ZnSnP2 (I-42d): theory against experiment

Lattice thermal conductivity at 300 K: measured: 4.2 W/(m K) (thermal conductivity, polycrystal, 300 K, flash thermal diffusivity) | calculated: Boltzmann equation in PET-MAD, on a structure that the potential relaxed and DFT didn't, by the Boltzmann equation in a learned potential 35.23 W/(m K)